Calculated properties

At the TASK level, ordered ZnSn0.5Ge0.5As2 (I-4, tetragonal) shows a calculated bandgap energy of 0.91 eV. At the r2SCAN, for the best-conducting or the mean polarisation level, Hf3Zn3C (Fd-3m, cubic) (remark: above a zero of ε1 at 0.32 eV that is too damped to count) shows an energy ħω_pl of the lowest plasma resonance (highest-conductivity or mean polarisation) of 16.06 eV. At the DFT-r2SCAN level, the (011) surface of Sc6Ni2N (P21/c) (no spin) shows a surface energy σ of 1.52 J/m2. At the Meep, on r2SCAN level, ThAl3 (P63/mmc) shows a photomask dense-line image contrast of 91.0 % and a mask-induced best-focus difference between two pitches of 12.6 nm. According to Boltzmann equation in r2SCAN, Ti2GaC MAX phase (temperature: 300) (remark: without scattering by electrons; metallic, and in good metals electrons carry most of the heat; the lattice part leaves out scattering by electrons, so may be too high) has a directionally averaged lattice thermal conductivity κ_L at 300 K from the r2SCAN phonon BTE of 15.98 W/m·K, a 300 K lattice thermal conductivity (LTC) in the lowest-κ direction from r2SCAN Boltzmann transport calculations of 13.02 W/m·K and a max-to-min anisotropy ratio of the phonon thermal conductivity at 300 K from r²SCAN BTE calculations of 1.34. According to Boltzmann equation in the hybrid HSE06, with Al's mass set to 69.7, GaAlTe3 (Cc, monoclinic) (temperature: 300, mass of: Al, mass: 69.7) has an average κ_L at 300 K (HSE06 BTE, one element's mass modified) of 3.71 W/m·K, a κ_L along the highest-κ_L direction with one element's mass modified (BTE, HSE06, 300 K) of 4.52 W/m·K, a lowest directional κ_L at 300 K from the HSE06 phonon Boltzmann transport equation with one element's mass modified of 2.99 W/m·K, a κ_L,max/κ_L,min at 300 K (HSE06 phonon BTE, mass of one element altered) of 1.51, a HSE06-BTE mean phonon thermal conductivity κ_ph at 300 K with no isotope disorder and the mass of one element substituted of 3.76 W/m·K and a mean frequency-normalised phonon broadening at 300 K from HSE06 Boltzmann transport with one element's atomic mass artificially changed of 1.04 %. According to TASK, Sc2SnTe4 (C2/m, monoclinic) has a calculated offset of the lowest direct gap above the band gap from the TASK meta-GGA of 0.59 eV. At the DFT-r2SCAN level, Y4NiS3 (R-3m) (remark: the magnetic order is undecided) shows a max. atomic moment of 0.05 Bohr magnetons, a magnetization of 0.03 T and a Fermi-level spin polarization magnitude of 1 %. At the r2SCAN+U level, calcium wolframate (I4_1/a, tetragonal) (remark: without LO-TO splitting) shows a highest-frequency Γ mode without LO–TO splitting of 924 cm⁻¹. Experiment gives CaWO4 (I41/a) a highest zone-centre phonon of 911 cm⁻¹ (room-temperature Raman scattering). According to r2SCAN+rVV10, corundum-type diindium trioxide (R-3c, rhombohedral) has a magnetic moment of 0.00 Bohr magnetons per atom. At the r2SCAN+rVV10 level, Y5AuTe4 (I4/m, tetragonal) shows a bulk modulus K of 62 GPa. According to PBEsol with the coupling to phonons, NbRhSi (Pnma, orthorhombic) has a γ of 1.66 mJ/(mol K²). At the r2SCAN+rVV10 level, InSbTe3 (R3m, rhombohedral) shows a lowest zone-center optical phonon frequency of 10 cm⁻¹ and a highest phonon frequency at Γ with the non-analytical term correction of 205 cm⁻¹. According to r2SCAN+rVV10, NbFeGe (Ima2, orthorhombic) (spin-restricted) has an E_form of -0.20 eV/atom. At the DFT-HSE06 level, Mg3Te2Se (Cc, monoclinic) shows a calculated smallest direct gap of 3.20 eV. According to r2SCAN+rVV10, Pb3As2 (R-3m) has a bulk modulus K of 41 GPa.